Boltzmann equation in r2SCAN predicts that orthorhombic GdAsTe (space group Pnma, orthorhombic) (remark: without scattering by spins) has a ratio of maximum to minimum directional lattice thermal conductivity at room temperature from the Boltzmann transport equation with the r2SCAN functional of 2.05, a lattice thermal conductivity along the least conductive direction at room temperature (BTE, r2SCAN) of 3.19 W/m-K and a Tr(κL)/3 (r2SCAN, T = 300 K) of 4.7 W/m-K.

r2SCAN meta-GGA gives MgPd2 (space group Pnma) a r2SCAN resistivity of a square wire of width 8 nm at room temperature of 14.7 uOhm cm.

HSE06 hybrid DFT predicts that Pb3SiO8 (space group Immm) has a calculated min. direct gap of 0.72 eV.

r2SCAN meta-GGA predicts that the (131) surface of Ge3Si13 (space group P1) (remark: may be polar) has a surface energy of 1.58 J/m².

r2SCAN meta-GGA predicts that the orthorhombic TaPd5(131) surface (space group Cmmm, orthorhombic) has a surface energy of 1.73 J/m².

r2SCAN meta-GGA predicts that the tetragonal Ba2CuScO4(110) surface (space group P4/mmm, tetragonal) has a surface energy of 0.91 J/m².

DEVSIM, from AMSET on HSE06's bands predicts that Sc2CBr2 (space group R-3m) has a nFET on-current Ion of 487 μA/μm.

r2SCAN meta-GGA gives K2ZrGe2O7 (space group C2/c) a mean atomic volume of 14.5 Å³/atom. When it is measured, the volume is 14.42 Å³/atom (diffraction).

r2SCAN meta-GGA predicts that tetragonal V5ZnGa4 (space group P4/mmm, tetragonal) has a total magnetic moment per atom of 0.00 μ_B/atom.

perturbation theory (r2SCAN) gives monoclinic Li2SnSe3 (space group Cc, monoclinic) an optical dielectric constant (AMSET input) of 5.1.

HSE06 hybrid DFT gives monoclinic KInCr2O8 (space group C2/m, monoclinic) a calculated min. direct gap of 4.06 eV.

r2SCAN meta-GGA predicts that the monoclinic Sr2AgIn3(31-2) surface (space group Cm, monoclinic) has a surface energy of 0.65 J/m².

r2SCAN+rVV10 gives hexagonal Co13Pt3 (space group P-6m2, hexagonal) a total magnetic moment per atom of 1.60 μ_B/atom.

GGA-PBEsol gives orthorhombic Ba2YCu3O7 a G-modulus of 63 GPa and an elastic modulus of 162 GPa. In experiments on it, the shear modulus is 63.1 GPa (corrected for porosity, extrapolated to 0 K, by ultrasonic pulse-echo measurement, on a polycrystal) and the Young's modulus is 182 GPa (orthorhombic, 300 K, self-flux grown, AFM force spectroscopy).

r2SCAN meta-GGA predicts that hexagonal PrCo3Ni2 (space group P6/mmm, hexagonal) (remark: 4f moments left out) has a total magnetic moment per atom of 0.95 μ_B/atom.

r2SCAN, for the best-conducting or the mean polarisation gives orthorhombic Sc4PtGa3 (space group Pmm2, orthorhombic) (remark: above a zero of ε1 at 2.88 eV that is too damped to count) a lowest plasmon energy for the most conductive or the average polarisation of 13.94 eV.

r2SCAN+rVV10 predicts that monoclinic RbAgHfSe3 (space group P2_1/m, monoclinic) has a bulk modulus B0 of 34 GPa.

r2SCAN+U predicts that Fe2O(SO4)2 (space group Cmce) has a total magnetic moment per atom of 0.00 μ_B/atom.

Boltzmann equation in the hybrid HSE06 predicts that β-SnB4O7 (temperature: 300) has an orientationally averaged κph at room temperature from the BTE with HSE06 force constants of 6.69 W/m-K, a lattice contribution to the thermal conductivity at room temperature, minimized over direction (Boltzmann equation, HSE06 hybrid functional) of 4.25 W/m-K, a κL anisotropy (max/min) at room temperature from the HSE06 phonon BTE of 1.89, a mean frequency-normalised phonon linewidth at room temperature from HSE06 Boltzmann transport of 1.16 % and a wave-like tunneling fraction of κL at room temperature from the Boltzmann transport equation with HSE06 of 7.09 %.

isotropic Eliashberg theory in r2SCAN predicts that DyPt2Si (space group Pnma) has a superconducting transition temperature from isotropic Eliashberg theory of 0.7 K.

GGA-PBEsol predicts that Tb2CoGa8 (space group P4/mmm) has a formation enthalpy of -0.54 eV atom⁻¹.

r2SCAN meta-GGA predicts that tetragonal Ni3PtAl4 (space group P4/mmm, tetragonal) has a phonon-limited resistivity at room temperature along the most conductive direction (r2SCAN) of 10.51 uOhm cm.

r2SCAN meta-GGA gives the orthorhombic SrPtCd(101) surface (space group Pnma, orthorhombic) a work function Φ of 2.64 eV.

AMSET without the carriers' screening of phonons (r2SCAN's bands fitted to HSE06's, with spin-orbit coupling) gives tetragonal AgPN2 (space group I-42d, tetragonal) (temperature: 900, bands: hse06, carriers: holes, doping: 19) a Seebeck coefficient calculated with AMSET at 900 K and a hole concentration of 10¹⁹ cm⁻³ of 592 μV/K, a maximum p-type power factor at 900 K from AMSET of 11.0 μW/(cm K²), a maximum p-type power factor along the best axis at 900 K from AMSET of 13.4 μW/(cm K²), a p-type power factor anisotropy at 900 K (AMSET, best-axis peak over worst-axis value at the same doping) of 2.1 and a figure of merit zT at 900 K and optimal hole doping, using an assumed value of κl of 0.76.